First-principles data

Crystal & Space group & Case & Functional & Remark & Result & lab value \\
\hline
In3Se2S & - & 2D form & optB86b-vdW & doubtful & EA 4.71 eV & - \\
Fe2CoNi & Cm, monoclinic & - & PBE & - & electronic density of states near the Fermi level (within about 0.2 eV) 0.899 states/eV per atom; avg. Fermi velocity v_F 2.648 10⁵ m/s; spin polarization near the Fermi level -62.59 %; maximum local spin moment 2.588 μ_B & - \\
21R-carborundum & - & +6.75% shear strain between [0001] and [1-100] & PBEsol & - & average nearest-neighbour interatomic distance 1.870 Å; shortest Si–X distance (X in the first shell) 1.867 Å; maximum distance from Si to its first-shell neighbors 1.916 Å & - \\
MgMn6Sn6 & P6/mmm, hexagonal & +1% biaxial strain in the (0001) plane & PBEsol & - & a 5.416 Å; c-axis lattice parameter 8.749 Å; mass density 7.965 g/cc; average nearest-neighbour interatomic distance 2.712 Å; shortest Mn–X distance (X in the first shell) 2.682 Å; maximum distance from Mn to its first-shell neighbors 2.786 Å & unstrained MgMn6Sn6 (P6/mmm): a = 5.517, c = 9.032 Å (powder, X-ray diffraction) \\
CdZn3S2Te2 & Cmm2 & -1% biaxial strain in the (010) plane & PBEsol & - & theoretical lowest direct band-gap energy E_dir 0.631 eV & - \\
TiMoN2 & P-3m1, trigonal & on the lattice of HfMoN2 & r2SCAN & doubtful & avg. Fermi velocity v_F 3.259 10⁵ m/s & - \\
SnSiO4 & P21 & - & PBE & - & a 5.315 Å; b-axis lattice constant 8.973 Å; c-axis lattice parameter 5.384 Å; mass density 3.130 g/cc; average nearest-neighbour interatomic distance 1.683 Å; angle between the a and c axes of the conventional cell 119.4 deg & - \\
TiSnTe4 & P2/m, monoclinic & - & optB88-vdW & - & mean atomic volume 31.9 Å3/atom & - \\
Mg2Pb3S4Se & Imm2, orthorhombic & - & BLYP+D3(BJ) & - & mean atomic volume 23.8 Å3/atom & - \\
In5AlN6 & P3m1, trigonal & - & PBE & - & mean atomic volume 15.1 Å3/atom & - \\
NbWS4 & P-3m1 & - & PBEsol & doubtful & electronic density of states near the Fermi level (within about 0.4 eV) 0.348 states/eV per atom & - \\
trinickel aluminide & Pm-3m, cubic & on the lattice of Pt3Al & PBEsol & - & magnetic moment 0.21 Bohr magnetons per atom & unstrained Ni3Al (L12, Pm-3m): saturation moment per atom 0.0575 μB \\
rutile titania & - & -1% biaxial strain in the (001) plane & GW (G0W0@PBE) & - & theoretical energy band gap 3.14 eV & unstrained TiO2 (rutile, P42/mnm): band gap 3.0 eV (bulk) \\
NiAs-type molybdenum mononitride & P6_3/mmc, hexagonal & - & PBE & doubtful: it includes the strain energy of another functional's geometry & ΔH_f -0.42 eV atom⁻¹ & MoN (phase not stated): formation enthalpy -17 kcal/mol \\
GaGe & I-4m2, tetragonal & - & PBE+SOC & - & mean atomic volume 19.2 Å3/atom & - \\
titanium mononitride & - & +3.6% biaxial strain in the (001) plane, other dimensions held & GFN1-xTB (tight binding) & without LO-TO splitting & top zone-centre optical mode 272 1/cm & - \\
alpha-cristobalite silicon dioxide & P4_12_12, tetragonal & -2% uniaxial strain along [001] & PBEsol & without LO-TO splitting & top zone-centre optical mode 1174 1/cm & unstrained SiO2 (P41212): highest zone-centre phonon 1196 cm⁻¹ (powder, infrared spectroscopy) \\
W2Mo2S3Te5 & Pm, monoclinic & -0.75% uniaxial strain along [100] & r2SCAN+D3(BJ) & - & a 5.791 Å; b-axis lattice constant 3.394 Å; c-axis lattice parameter 14.00 Å; mass density 7.814 g/cc; average nearest-neighbour interatomic distance 2.529 Å; shortest W–X distance (X in the first shell) 2.386 Å & - \\
CoCuRh4O8 & F-43m, cubic & -2.25% uniaxial strain along [001] & PET-OMat-S (machine-learned potential) & - & mean atomic volume 11.2 Å3/atom & - \\
La2Lu2N3F3 & Pm, monoclinic & +2% biaxial strain in the (001) plane & PBEsol & doubtful & harmonic mean of the directional hole effective masses 1.211 m_0 & - \\
MgCu2Se2 & P-4m2, tetragonal & +0.5% uniaxial strain along [100] & PBE+D3(BJ) & - & energy relative to the unstrained structure 0.127 meV per atom; tension-positive uniaxial stress 0.400 GPa & - \\
CoTiO2Br2 & - & sheet & HSE06 & - & magnetic moment 0.50 Bohr magnetons per atom & - \\
SrCdOTe & Cmcm, orthorhombic & on the lattice of SrZnOTe & PBE & - & average nearest-neighbour interatomic distance 2.459 Å; average nearest-neighbor distance at the 2-coordinate Cd site 2.179 Å & - \\
Sr3HfTi2O9 & P-3m1 & +3% biaxial strain in the (0001) plane & PBEsol & - & lattice strain Δd/d_0 of the (0001) planes -2.023 % & - \\
PIN & P4/mmm, tetragonal & - & PBE & - & a 4.132 Å; c-axis lattice parameter 8.339 Å; mass density 8.375 g/cc; average nearest-neighbour interatomic distance 2.174 Å & - \\
Cd6S4SeTe & P3m1 & - & PBEsol & - & mass density 5.256 g/cc; average nearest-neighbour interatomic distance 2.548 Å; a 4.212 Å; c-axis lattice parameter 20.75 Å; average nearest-neighbor distance at the 4-coordinate Cd site 2.588 Å & - \\
InGa5As5Sb & P3m1, trigonal & +1.2% biaxial strain in the (0001) plane & LDA & - & mean atomic volume 24.4 Å3/atom & - \\
Ti2CO2 & I-4m2, tetragonal & +2.4% biaxial strain in the (110) plane, other dimensions held & PBE+D3(BJ) & - & theoretical lowest direct band-gap energy E_dir 0.924 eV & - \\
palladium monogermanide & Pmma, orthorhombic & - & PBEsol & - & mean atomic volume 17.8 Å3/atom & PdGe (Pnma): volume 15.75 Å³/atom (diffraction) \\
Cd5SeTe4 & R3m, rhombohedral & - & PBE & - & mean atomic volume 35.2 Å3/atom & - \\
Hg2SeTe & R3m, rhombohedral & - & PBEsol & - & mean atomic volume 31.6 Å3/atom & - \\
CrGaF5 & Immm, orthorhombic & - & LAK & - & magnetic moment 0.57 Bohr magnetons per atom & - \\